| Crystal | Symmetry | System | Functional | Remark | Result | experimental value |
|---|---|---|---|---|---|---|
| selenium monosulfide | P1 | under an applied pressure of 6 GPa | rev-vdW-DF2 | doubtful: it relaxed to a cell whose proportions differ from the given one's by over 8% | calculated smallest direct gap 0.550 eV | - |
| PbMgSn3Se2Te3 | Amm2 | +1% biaxial strain in the (001) plane | r²SCAN50 | - | calculated smallest direct gap 2.466 eV | - |
| KCN5O2 | Cc | (001) biaxial strain, ε = -0.5% | PBEsol+D3 | - | calculated smallest direct gap 2.814 eV | - |
| Si5H10N2Te2 | C2/c | at 6 GPa | HSE06 | - | calculated smallest direct gap 2.732 eV; hole conductivity effective mass (directional harmonic mean) 0.762 m0 | - |
| cubic lanthanum gallate | - | - | HSE06 | - | calculated smallest direct gap 5.029 eV; median ħω of optical transitions 9.556 eV | LaGaO3 (Pnma): band gap = 4.4 eV |
| H4Hg2N2BrCl | Pmm2 | - | HSE06 | - | calculated smallest direct gap 3.668 eV; hole conductivity effective mass (directional harmonic mean) 0.843 m0 | - |
| Ag4SnSiS2Te4 | Cm | - | sX-LDA | - | calculated smallest direct gap 0.862 eV | - |
| orthorhombic germanium monosulfide | - | +5.4% [100]/[010] shear strain | rev-vdW-DF2 | - | calculated smallest direct gap 1.113 eV | unstrained GeS (Pnma): smallest direct gap = 1.6 eV (single crystal, room-temperature absorption) |
| SnZnCdMgS4 | I-4 | - | CAM-B3LYP | - | calculated smallest direct gap 5.094 eV | - |
| LaCdPS | R-3m | on the lattice of LaZnPS | r2SCAN | - | calculated smallest direct gap 1.488 eV | - |
| phenanthrene (C14H10) | - | under an applied pressure of 2 GPa | HSE06+D3(BJ) | - | calculated smallest direct gap 3.430 eV | - |
| C4O2S4 | P2_1/c | under an applied pressure of 0.5 GPa | r²SCAN+D3(BJ)-ATM | - | calculated smallest direct gap 2.715 eV | - |
| CdPb2S2Se | Imm2 | +0.75% [001]/[100] shear strain | GLLB-SC | - | calculated smallest direct gap 1.719 eV | - |
| Ag2ZnSiSSe3 | Cm | +2.4% biaxial strain in the (001) plane | B3LYP | - | calculated smallest direct gap 2.128 eV | - |
| InKO2 | R-3m | - | PBEsol | - | calculated smallest direct gap 0.892 eV | - |
| Ni2Pt3Ti5Ge5 | C2 | - | GW (G0W0 from r²SCAN) | - | calculated smallest direct gap 1.254 eV | - |
| ZnCd3Se4 | P-43m | - | HSE06 | - | calculated smallest direct gap 1.734 eV; hole conductivity effective mass (directional harmonic mean) 0.277 m0 | - |
| Ag2BaSiSe2Te2 | Fmm2 | [001] axis strained uniaxially by +3% | HSE06 | - | calculated smallest direct gap 1.578 eV; E(ε) − E(0) 1.617 meV atom⁻¹; uniaxial tensile stress (negative in compression) 0.571 GPa | - |
| Ti2ZrSr3O9 | Cmmm | under an applied pressure of 6 GPa | LAK | - | calculated smallest direct gap 3.074 eV | - |
| ZnMgO2 | P3m1 | - | HSE06@PBE | - | calculated smallest direct gap 3.584 eV | ZnMgO2 (alloy, P63mc): band gap = 4.5 eV (film) |
| In2ScKBr6 | R3 | under an applied pressure of 6 GPa | evGW@r²SCAN | - | calculated smallest direct gap 4.574 eV | - |
| In2Ba3As2P2 | Cm | - | HSE06 | - | calculated smallest direct gap 1.043 eV | - |
| tin disulfide | R-3m | - | LDA | - | calculated smallest direct gap 0.944 eV | SnS2 (P-3m1): smallest direct gap = 2.88 eV (optical measurement) |
| lithium thioantimonite | R-3 | (0001) biaxial strain, ε = -2% | HSE06 | - | calculated smallest direct gap 3.165 eV | - |